{"compound": "NaFeHf2O6", "space_group": "#38", "method": "WC", "remark": "not the ground state", "net magnetization [μB per atom]": 0.50}
{"compound": "SrMnO3", "space_group": "Pm-3m", "method": "HSE06 hybrid DFT", "remark": "not the ground state", "net magnetization [μB per atom]": 0.60}
{"compound": "LuCr2Fe2Ge2", "space_group": "#58", "method": "DFT (PBE)", "net magnetization [μB per atom]": 0.00}
{"compound": "Nd2MnO4", "space_group": "#139", "system": "on the lattice of Nd2CuO4", "method": "LDA+U", "remark": "doubtful: the cells may be in different spin or electronic states, so their differences needn't come from the stated change", "net magnetization [μB per atom]": 1.43}
{"compound": "Bi2CoAlO6", "space_group": "#25", "method": "DFT-LDA", "remark": "not the ground state", "net magnetization [μB per atom]": 0.40}
{"compound": "tetrataenite (FeNi)", "system": "+1% biaxial strain in the (001) plane", "method": "r2SCAN meta-GGA", "net magnetization [μB per atom]": 1.73, "lab value": "unstrained Fe0.5Ni0.5 (alloy, Fm-3m): saturation moment per atom = 1.69 μB (experimental value quoted from Swartzendruber et al.)"}
{"compound": "Ba2TiRuO6", "space_group": "#123", "method": "TPSS", "net magnetization [μB per atom]": 0.11}
{"compound": "Ba2CrV2O9", "space_group": "#4", "method": "PBE+U", "net magnetization [μB per atom]": 0.14}
{"compound": "Sr2FeCuO6", "space_group": "#225", "system": "+2.4% uniaxial strain along [111]", "method": "DFT (PBEsol)", "net magnetization [μB per atom]": 0.35}
{"compound": "Pt2MnGa", "space_group": "#225", "method": "r2SCAN meta-GGA", "net magnetization [μB per atom]": 1.07}
{"compound": "HfVO4", "space_group": "#4", "method": "r2SCAN meta-GGA", "net magnetization [μB per atom]": 0.17}
{"compound": "NaSc2FeO6", "space_group": "#148", "method": "DFT (PBEsol)", "net magnetization [μB per atom]": 0.30}